[PBE0] F4 Mn1 Ni1 [Cmmm, orthorhombic], substitutional bismuth on the nickel site (BiNi), site fraction 1/4: theoretical largest spacing between adjacent energy levels near the Fermi level = 3.204 eV, theoretical energy gap between occupied and unoccupied states = 1.403 eV, total spin magnetic moment of the cell = 15 μ_B, maximum local spin moment = 4.242 μ_B
[SCAN] carbon [I4₁/amd, tetragonal], substitutional nitrogen impurity (NC), -1% (001) epitaxial strain, dopant fraction 1/32 (remark: doubtful: it includes the strain energy of another functional's geometry): substitution energy E_sub = 4.68 eV
[PBEsol] thallium gallium ditelluride(100) slab [I4/mcm, tetragonal], film thickness 12.5 Å: ionization energy = 5.14 eV
[PBE] Ge1 Si5 [Imm2, orthorhombic], substitutional phosphorus on the silicon site (PSi) (next to 2 Ge and 2 Si), site fraction 1/25: substitution energy E_sub = 0.27 eV
[GFN1-xTB (tight binding)] AlGaP2 [P-4m2]: aggregate shear-wave velocity V_S = 3.533 km/s, Θ_D (elastic) = 418.2 K
[PBE+D3(BJ)] Hf1 Se2 Te2 Zr1 [Pm, monoclinic], two-dimensional crystal, thickness of 2 layers (remark: doubtful): E_vac − E_F = 4.92 eV
[vdW-DF2] Si3H, neutral Si vacancy (site 2 of 3) in a sheet, 32-atom cell (remark: doubtful): E_vac − E_F = 4.96 eV
[HSE06@PBE] Ge1 O4 Si1 [C222₁, orthorhombic], neutral antisite germanium on the silicon sublattice (GeSi), 24-atom supercell: theoretical largest spacing between adjacent energy levels near the Fermi level = 5.782 eV, theoretical energy gap between occupied and unoccupied states = 5.782 eV
[PBEsol] As1 B2 Sb1 [R3m, rhombohedral]: V/N = 15.8 Å³/atom
[LDA] alpha-germanium(II) telluride(112̄0) slab [R3m, rhombohedral], film thickness 12.5 Å (remark: doubtful: it includes the strain energy of another functional's geometry): surface energy γ = 0.49 J/m²
[PBE] As1 P1 Ta2 [Imm2, orthorhombic], substitutional hafnium on the tantalum site (HfTa) (next to 2 As and 4 P), site fraction 1/18: near-Fermi-level density of states (DOS, window half-width ≈ 0.4 eV) = 0.225 states/eV per atom
[PBEsol+D3] bismuth oxyselenide(101) slab [I4/mmm, tetragonal], film thickness 11.1 Å: theoretical smallest valence-to-conduction band gap at the same k-point = 1.403 eV
[PBEsol] Sc2Al, (10-10) film, about 13 Å thick, with Mg for the outermost Sc: near-Fermi-level density of states (DOS, window half-width ≈ 0.2 eV) = 1.054 states/eV per atom
[SevenNet-0 (machine-learned potential)] Al2CoCu [P4/mmm]: V/N = 12.6 Å³/atom
[LDA] C1 Ge5(112̄0) slab [P3m1, trigonal], film thickness 5.7 Å: near-Fermi-level density of states (DOS, window half-width ≈ 0.2 eV) = 0.374 states/eV per atom
[PBEsol] Y2CH2 [P-3m1], N substituting for C, 1 in 6: near-Fermi-level density of states (DOS, window half-width ≈ 0.4 eV) = 0.204 states/eV per atom
[PBE] InBr, sheet: CBM depth below vacuum = 2.65 eV
[PBE+D3(BJ)] Hf5 Se6 Te4 [P3m1, trigonal]: cell parameter a = 3.770 Å, lattice parameter c = 31.60 Å
[LDA] Mg3 S1 Se2 [P3m1, trigonal]: theoretical smallest valence-to-conduction band gap at the same k-point = 2.472 eV
[PBE] zinc-blende SnC [F-43m], (110) surface, 3.6 Å film, hydrogen-capped: CBM depth below vacuum = 1.69 eV
[LDA] As1 Ga1 In2 P2(010) slab [Cc, monoclinic], film thickness 12.3 Å: theoretical smallest valence-to-conduction band gap at the same k-point = 1.090 eV
[revPBE] ferroelectric LiTaO3 [R3c], neutral Li-on-Ta antisite, 40-atom cell, from the pure elements (remark: doubtful: it includes the strain energy of another functional's geometry): formation energy E_f = 13.36 eV
[SevenNet-0 (machine-learned potential)] anatase-type SnO2 [I41/amd]: V/N = 14.2 Å³/atom; vs experimental value: SnO2 (P42/mnm): volume = 11.92 Å³/atom (diffraction)
[r²SCAN] Nb1 Si4 Ti1 [Amm2, orthorhombic]: E_f = -0.48 eV/atom
[PW91] C1 Ge4 Pb1 Si3 Sn1(010) slab [Cm, monoclinic], film thickness 7.8 Å: E_vac − E_F = 4.19 eV
[PBE] Br1 Hg2 P1 [R3m, rhombohedral], neutral mercury vacancy (VHg) (3-fold site), 28-atom supercell: mean outward relaxation of the nearest neighbours around the defect = -0.194 Å, max. displacement of host atoms = 0.864 Å
[r²SCAN] zircon-type lutetium vanadate(110) slab [I4₁/amd, tetragonal], film thickness 9.9 Å: CBM depth below vacuum = 5.01 eV
[PBEsol] TiHfCN [R3m], S substituting for C, 1 in 7: near-Fermi-level density of states (DOS, window half-width ≈ 0.4 eV) = 0.300 states/eV per atom
[PBEsol] PdCoO₂ delafossite(112̄0) slab, film thickness 7.0 Å: near-Fermi-level density of states (DOS, window half-width ≈ 0.2 eV) = 0.540 states/eV per atom
[optB88-vdW] SnZrTeSSe2, sheet (remark: doubtful): E_vac − E_F = 5.61 eV
[PBE] Mo1 Ti1(100) slab [Cmmm, orthorhombic], film thickness 14.3 Å: near-Fermi-level density of states (DOS, window half-width ≈ 0.2 eV) = 1.326 states/eV per atom
[LDA] Al3 In1 O6 [R3, rhombohedral]: B_0 = 228 GPa